1. Li2CdTl [F-43m]: DFT-PBEsol density 7.171 g/cm³, mean distance to the nearest neighbour 2.919 Å, lattice constant a 6.741 Å, mean distance from the Tl site to its 8 nearest neighbours 2.919 Å
2. Y2Cu4Pb5 [I4/mmm]: DFT-r2SCAN density 9.780 g/cm³, mean distance to the nearest neighbour 2.854 Å, lattice constant a 4.519 Å, lattice constant c 24.41 Å, mean distance from the Pb site to its first shell of neighbours 3.025 Å
3. Cs2SrS2O8 [R-3m]: DFT-HSE06 density 4.087 g/cm³, mean distance to the nearest neighbour 1.781 Å, lattice constant a 5.708 Å, mean distance from the S site to its 4 nearest neighbours 1.472 Å
4. Rb2I3BrF2 [Pmm2]: DFT-HSE06 density 3.938 g/cm³, mean distance to the nearest neighbour 2.607 Å
5. Rh7Zn [Fm-3m]: DFT-r2SCAN density 11.93 g/cm³, mean distance to the nearest neighbour 2.684 Å, lattice constant a 7.591 Å, mean distance from the Zn site to its 12 nearest neighbours 2.684 Å
6. Li3VO4 [I-42m]: DFT-r2SCAN density 2.684 g/cm³, mean distance to the nearest neighbour 1.811 Å, lattice constant a 4.415 Å, lattice constant c 8.618 Å, mean distance from the Li site to its 4 nearest neighbours 1.963 Å
7. PtPd2Mg [P4/mmm]: DFT-r2SCAN density 11.81 g/cm³, mean distance to the nearest neighbour 2.772 Å, lattice constant a 3.954 Å, lattice constant c 3.887 Å, mean distance from the Mg site to its 12 nearest neighbours 2.780 Å
8. NaCuFeTeSe [P3m1]: DFT-PBEsol density 5.510 g/cm³, mean distance to the nearest neighbour 2.595 Å, lattice constant a 4.013 Å, lattice constant c 22.62 Å, mean distance from the Fe site to its first shell of neighbours 2.595 Å
9. MoRuCoAl [Pmmm]: DFT-PBEsol density 8.862 g/cm³, mean distance to the nearest neighbour 2.578 Å, lattice constant a 2.983 Å, lattice constant b 4.205 Å, lattice constant c 4.227 Å, mean distance from the Mo site to its 8 nearest neighbours 2.582 Å
10. Ba2LuRuO6 [Fm-3m]: DFT-HSE06 density 7.565 g/cm³, mean distance to the nearest neighbour 2.168 Å, lattice constant a 8.281 Å, mean distance from the Lu site to its 6 nearest neighbours 2.193 Å; vs experiment: a = 8.272 Å (diffraction)
11. VPO5 [C2/c]: DFT-r2SCAN density 3.437 g/cm³, mean distance to the nearest neighbour 1.604 Å, lattice constant a 7.154 Å, lattice constant b 7.166 Å, lattice constant c 6.984 Å, β of the conventional cell 119.1 °
12. rock-salt PbTe: DFT-PBEsol density 8.313 g/cm³, mean distance to the nearest neighbour 3.222 Å, lattice constant a 6.443 Å, mean distance from the Pb site to its 6 nearest neighbours 3.222 Å; vs experiment: density 8.16 g/cm³ (300 K), a = 6.46 Å (single crystal, 300 K)